First-principles data

According to DFT-r2SCAN, Zr(Li) (q = 0) in LiZrPdIn in F-43m (32-atom cell) has an average nearest-neighbor outward relaxation at the defect site of 0.076 angstrom and a maximum host-atom displacement of 0.085 angstrom.
According to DFT-r2SCAN, PtBi2Se in R-3m has a DOS within ~0.4 eV of EF of 0.469 states/eV per atom.
At the r2SCAN+rVV10 level, Rh(Ti) in ilmenite-type nickel titanium oxide (1 in 8) (remark: not the ground state) shows a computed largest spacing between adjacent energy levels near the Fermi level of 1.439 eV and a computed energy gap between occupied and unoccupied states of 0.000 eV.
At the EAM (force field) level, FeCo5Ni6 in Immm shows a θD^el of 424.1 K.
At the HISS level, FeCoPtNi in I-4m2 (remark: doubtful: the cells may be in different spin or electronic states, so their differences needn't come from the stated change) shows a magnetic moment per atom of 1.60 μ_B/atom. Experiment gives FeCoPtNi (alloy, Fm-3m) a saturation moment per atom of 1.452 μB (50 K, isothermal magnetization).
According to r2SCAN+rVV10, Pt(V) in B-vanadia (1 in 8) (remark: doubtful) has a computed largest spacing between adjacent energy levels near the Fermi level of 1.044 eV. Experiment gives undoped V2O5 (orthorhombic layered (Pmmn)) an optical gap of 2.3 eV (single crystal, 300 K, transmission EELS).
According to DFT-r2SCAN, V(O) (q = 0) (site 3 of 8) in Ag2Te3Mo3O16 in C2 (24-atom cell, from the pure elements) has a formation energy E_f of 2.92 eV.
At the N12-SX level, Al(Mo) in a sheet of MoTe2 (molybdenum(IV) telluride) (1 in 12) (remark: doubtful) shows a computed largest spacing between adjacent energy levels near the Fermi level of 0.645 eV and a computed energy gap between occupied and unoccupied states of 0.645 eV.
According to r2SCAN+rVV10, the TiVInC (11-20) surface in P63mc (6.1 Å film) has a surface formation energy of 2.49 J m-2.
According to DFT-r2SCAN, F(O) (site 1 of 4) in CuZnP2O7 in C2 (1 in 28) has a net magnetic moment of the simulation cell (spin only) of 3 μB.
At the DFT-PBEsol level, Al(Sn) in SrLaFeSnO6 in Pc (1 in 4) (remark: not the ground state) shows a computed energy gap between occupied and unoccupied states of 0.000 eV.
According to DFT-r2SCAN, the Cs2TaBr6 (0001) surface in P-3m1 (12.5 Å film) has an E_vac − EF of 3.43 eV.
According to r2SCAN+rVV10, the (10-10) surface of YHfCoAs2 in P63mc (10.4 Å film) (remark: doubtful) has an E_vac − EF of 3.54 eV.
At the DFT-PBEsol level, Re(Ta) in TaB2 (tantalum diboride) in P-3m1 (1 in 18) shows a DOS within ~0.4 eV of EF of 0.339 states/eV per atom.
According to OFR2, Nb2In in P21/m (remark: doubtful: the average over energy may be far from the value at the Fermi level itself, and can even change the other way) has a DOS within ~0.4 eV of EF of 0.712 states/eV per atom.
At the DFT (LDA) level, Te(Cd) in wurtzite cadmium(II) selenide in P63mc (1 in 18) shows a computed energy gap between occupied and unoccupied states of 0.060 eV.
According to optB86b-vdW, B(i) (q = 0) in CoAl11 in P-3m1 (48-atom cell) (remark: doubtful) has a net magnetic moment of the simulation cell (spin only) of 2.06 μB.
At the DFT-r2SCAN level, TaSnS4 in P21/m shows a DOS within ~0.4 eV of EF of 0.251 states/eV per atom.
According to DD-r2SCANH, CoI3 in C2/m has a computed largest spacing between adjacent energy levels near the Fermi level of 1.619 eV and a computed energy gap between occupied and unoccupied states of 1.619 eV.
At the r2SCAN+D3(BJ)-ATM level, the BaGaAl (11-20) surface in P-6m2 (17.7 Å film) shows a DOS within ~0.2 eV of EF of 0.628 states/eV per atom.
At the DFT-HSE06 level, a neutral In vacancy (site 1 of 5) in Ba2AgIn7 in P-4m2 (30-atom cell, from the pure elements) (remark: doubtful: it includes the strain energy of another functional's geometry) shows a formation energy E_f of 0.94 eV.
At the DFT (LDA) level, Hg4Se3S in Cm (remark: doubtful: it includes the strain energy of another functional's geometry) shows an alloy formation enthalpy from the P63mc parent compounds HgSe and HgS of 4.329 meV per atom.
At the HISS level, a (110) film of YAu2In (about 7 Å thick) shows a computed E_gap of 0.00 eV.
According to DFT-r2SCAN, V(Zn) (q = 0) (site 1 of 2) in CaPt2Zn in C2/m (36-atom cell, from the pure elements) has a formation energy E_f of 2.00 eV.